trigonal Y-Hf-Al compound Y3HfAl8 in P3m1 by r2SCAN meta-GGA => DOS near EF (about ±0.4 eV) 0.459 states/eV per atom
3R-MoSe2 in R3m, -3% uniaxial strain along [11-20], other dimensions held by HSE06+D3 (remark: without LO-TO splitting) => maximum zone-center phonon frequency (no LO-TO splitting) 375 1/cm; vs experiment: MoSe2 (bilayer, P63/mmc): highest zone-centre phonon = 354 cm⁻¹ (few layers, 2 layers, 4 K, near-resonant Raman)
tetragonal Ti2CuGe (titanium copper germanide) in P4/mmm by r2SCAN+rVV10+SOC => DOS near EF (about ±0.2 eV) 0.918 states/eV per atom, Fermi velocity averaged over the Fermi surface 2.702 10⁵ m/s
trigonal GaAl5PAs5 in P3m1 by SevenNet-l3i5 (machine-learned potential) => ΔEf -0.5 eV per atom